Simulation summary

SrRh3B2 (P6/mmm, #191) by r2SCAN => atomic volume 13.5 Å³/atom
Li2AuPS4 (C2, #5) by r2SCAN => atomic volume 20.8 Å³/atom
half-Heusler LiMgBi by r2SCAN => atomic volume 25.9 Å³/atom
CsAgCl3 (I4/mmm, #139) by vdW-DF3-opt2 => atomic volume 27.0 Å³/atom [observed: volume 28.23 Å³/atom (diffraction)]
Mn2RhH (I-4m2, #119) by r2SCAN => atomic volume 11.5 Å³/atom
Ca2Lu5As5 (I4/mmm) by r2SCAN => atomic volume 26.5 Å³/atom
RbNbO3 (R3m) by r2SCAN => atomic volume 13.7 Å³/atom [observed: RbNbO3 (P-1): volume 17.24 Å³/atom (diffraction)]
Li3NiMnO5 (C2) by r2SCAN+U => atomic volume 8.3 Å³/atom
Li2PtSn (P42/mmc, #131), no spin by r2SCAN => atomic volume 15.8 Å³/atom
CsKWO4 (Cmcm) by r2SCAN => atomic volume 21.9 Å³/atom
Rb2CaTiO4 (I-4, #82) by r2SCAN => atomic volume 19.3 Å³/atom
Zr5Pd3H (P63/mcm, #193) by r2SCAN => atomic volume 17.8 Å³/atom